Calculated properties

Compound & Space group & System & Theory & Volume per atom [A^3/atom] & experiment \\
\hline
LiS4Zr2 & #12 & under biaxial strain of -2.4% in the (100) plane & PBEsol & 18.9 & - \\
MgO3Zn2 & #156 & ordering with P3m1 symmetry, 33% of pairs unlike & PBE & 12.3 & - \\
Ti2S2SeTe & P3m1 & - & rev-vdW-DF2 & 21.8 & - \\
Ca3PSb & #25 & under biaxial strain of -1.5% in the (010) plane & PBE & 34.3 & - \\
GeNi & #221 & - & LDA & 12.2 & GeNi (Pnma): volume = 13.40 Å³/atom (diffraction) \\
Au2P3 & #12 & under an applied pressure of 4.5 GPa & PBE & 18.6 & Au2P3 (C2/m) at ambient pressure: volume = 18.77 Å³/atom (diffraction) \\
bcc Cu & - & - & EAM (force field) & 11.8 & Cu (Fm-3m): volume = 11.60 Å³/atom (diffraction) \\
La2O5Ti & #62 & - & PET-MAD-S 1.6 (machine-learned potential) & 15.5 & volume = 15.46 Å³/atom (293 K, diffraction) \\
CrNiTe2 & #164 & uniaxial strain ε = -3% along [11-20] & PBE & 20.5 & - \\
BaO6PbSn2 & #6 & - & PBEsol & 14.0 & - \\
Lu2O3 & #115 & - & PBEsol & 14.4 & Lu2O3 (I213): volume = 14.02 Å³/atom (diffraction) \\
ordered Sn0.25Si0.25Ge0.5 & #115 & under biaxial strain of +1.5% in the (100) plane & GFN1-xTB (tight binding) & 25.7 & - \\
HfMoO5 & #31 & under an applied pressure of 6 GPa & PBE & 14.0 & - \\
B1 NSc & - & - & PBE & 11.5 & volume = 10.94 Å³/atom (diffraction) \\
MgO & Fm-3m & +2.4% biaxial strain in the (111) plane & PBE & 10.0 & unstrained MgO (Fm-3m): volume = 9.34 Å³/atom (diffraction) \\
Al5BIn2N8 & #156 & under an applied pressure of 4.5 GPa & PET-MAD-S 1.6 (machine-learned potential) & 10.9 & - \\
Ge7Si4Sn3 & #160 & ordering with R3m symmetry, 14% of pairs unlike & MACE-MPA-0 (machine-learned potential) & 24.8 & - \\
tetragonal PbTiO3 & P4mm & -0.75% biaxial strain in the (100) plane & WC & 12.3 & unstrained PbTiO3 (P4mm): volume = 12.68 Å³/atom (298 K, diffraction) \\
CdHg2Te4Zn & #25 & - & rev-vdW-DF2 & 34.7 & - \\
AlAuTe2 & #164 & - & LAK & 26.0 & - \\
Cs2MnNiI6 & P-3m1 & - & PET-OMat-S (machine-learned potential) & 41.0 & - \\
Mg2SnSiO6 & R3 & -1.5% biaxial strain in the (0001) plane & PBE & 10.1 & - \\
GdO3Sc & #156 & - & LAK & 13.1 & GdO3Sc (Pnma): volume = 12.47 Å³/atom (diffraction) \\
wurtzite AlN & - & - & PW91 & 10.6 & volume = 10.43 Å³/atom (diffraction) \\